DFT results

| Compound | Space group | System | Functional | Remark | Result | lab value |
|---|---|---|---|---|---|---|
| Ag2Au6Sn | C2/m, monoclinic | - | DFT-r2SCAN | - | permittivity at 633 nm (ε1) -19; permittivity at 633 nm (ε2) 14 | - |
| Ba3GaAs3 | Cmce, orthorhombic | - | r2SCAN+rVV10 shifted to the HSE06 gap | - | refractive index at long wavelengths 3.00; electronic permittivity 8.97; refractive index at 589 nm 3.56; birefringence at long wavelengths 0.142; birefringence at 589 nm 0.191; onset of direct absorption at 1 per μm 1.25 eV | - |
| MnAl2SeS3 | P1 | - | DFT-r2SCAN | - | hole mass (at 24° from [01−1]) 2.5 m_e; hole mass (at 2° from a) 4.1 m_e; hole mass (at 10° from the normal to the ac plane) 6.7 m_e | - |
| Sr2InTaO6 | I4/m, tetragonal | - | DFT-r2SCAN | - | density 7.01 g/cm³ | - |
| Ag2MoI4O14 | C2/c, monoclinic | - | DFT-r2SCAN | - | volume 14.8 Å³ per atom | volume 14.80 Å³/atom (293 K, diffraction) |
| Rb2ReI2Cl4 | C2/m, monoclinic | - | r2SCAN+rVV10 | - | electron mass (at 15° from the normal to the ab plane) 9.0 m_e; electron mass (along b) 11 m_e; electron mass (at 15° from a) 13 m_e | - |
| Y2H2Br3Cl | P3m1, trigonal | - | r2SCAN+rVV10 | - | mean Bader basin volume (Y) 13.7 Å³; mean Bader basin volume (H) 7.5 Å³; mean Bader basin volume (Br) 33.1 Å³; mean Bader basin volume (Cl) 29.3 Å³ | - |
| KVP4O12 | C2/m, monoclinic | - | r2SCAN+U | - | magnetic moment 0.11 μB per atom | - |
| Rb2HgPdBr6 | I4/mmm, tetragonal | - | r2SCAN+rVV10 shifted to the HSE06 gap | - | refractive index at long wavelengths 2.47; electronic permittivity 6.12; refractive index at 589 nm 2.86; birefringence at long wavelengths 0.441; birefringence at 589 nm 1.380; onset of direct absorption at 1 per μm 1.74 eV | - |
| CrSiF6 | P-1, triclinic | - | r2SCAN+U | - | elastic constant (C24) -12.1 GPa; elastic constant (C25) 13.5 GPa; elastic constant (C26) -0.9 GPa; elastic constant (C34) 17.3 GPa; elastic constant (C35) -7.5 GPa; elastic constant (C36) -2.5 GPa | - |
| Ru2MoGa | Fm-3m, cubic | - | DFT-r2SCAN | - | magnetic moment 0.00 μB per atom | - |
| LiIn2AsSe2 | I-4m2, tetragonal | - | r2SCAN+rVV10 | - | band centre from the valence band top (filled shells, As 4p) -2.18 eV; electrons per atom (filled shells, Se 4p) 4.8; band centre from the valence band top (filled shells, Se 4p) -1.91 eV | - |
| Rb2SmAcTe4 | P2/m, monoclinic | - | r2SCAN+rVV10 | 4f levels left out | energy above hull 11 meV/atom; density 5.43 g/cm³; formation energy with spin-orbit coupling -1.686 eV/atom | - |
| PdPt8B5 | C2/m, monoclinic | - | DFT-r2SCAN | - | reflectance (450 nm) 46 %; reflectance (550 nm) 47 %; reflectance (633 nm) 49 %; reflectance (650 nm) 50 % | - |
| AgPtO2 | C2/m, monoclinic | - | DFT-HSE06 | - | theoretical least direct gap 1.87 eV; theoretical band gap with spin-orbit coupling 1.24 eV; theoretical least direct gap with spin-orbit coupling 1.91 eV | - |
| Mg6Rh5Zn | Immm, orthorhombic | - | DFT-r2SCAN | - | interband ε2 (3 eV) 7.7; interband ε2 (5 eV) 5.4 | - |
| Co3IrGa4 | I4/mmm, tetragonal | Ir-193 Moessbauer spectrometry | DFT-r2SCAN | - | isomer shift against Ir metal (Ir) -0.52 mm/s | - |
| Tl3La2YS6 | C2/m, monoclinic | - | DFT-HSE06 | - | theoretical least direct gap 2.74 eV; theoretical band gap with spin-orbit coupling 2.33 eV; theoretical least direct gap with spin-orbit coupling 2.59 eV | - |
| Y3IrAu2 | P4/mmm, tetragonal | - | DFT-r2SCAN | - | permittivity at 633 nm (ε1) -2.9; permittivity at 633 nm (ε2) 7.1 | - |
| Mg3Ni4P4 | Immm, orthorhombic | - | DFT-r2SCAN | - | plasma frequency 3.72 eV; rms Fermi velocity 4.24 ×10⁵ m/s; resistivity times mean free path 15.8 ×10⁻¹⁶ Ω m²; lowest plasma frequency 2.68 eV; highest plasma frequency 4.50 eV; resistivity times mean free path along best axis 11.3 ×10⁻¹⁶ Ω m² | - |
| In3SnBr5 | P212121, orthorhombic | - | r2SCAN+rVV10 | - | elastic constant (C11) 30.4 GPa; elastic constant (C12) 18.7 GPa; elastic constant (C13) 16.2 GPa; elastic constant (C22) 25.7 GPa; elastic constant (C23) 15.5 GPa; elastic constant (C33) 32.2 GPa | - |
| LaRh3Sn2 | P6mm, hexagonal | Sn-119 Moessbauer spectrometry | DFT-r2SCAN | - | isomer shift against CaSnO3 or SnO2 (Sn) 1.58 mm/s; quadrupole splitting (Sn) 1.48 mm/s; field gradient Vzz (Sn) -17.9 ×10²¹ V/m²; field gradient's asymmetry (Sn) 0.00 | - |
| Ti2NiRh2CuAl2 | P-4m2, tetragonal | - | DFT-r2SCAN | - | resistivity times mean free path along worst axis 24.7 ×10⁻¹⁶ Ω m² | - |
| IrPdPt | C2/m, monoclinic | Ir-193 Moessbauer spectrometry | DFT-r2SCAN | - | isomer shift against Ir metal (Ir) -0.20 mm/s | - |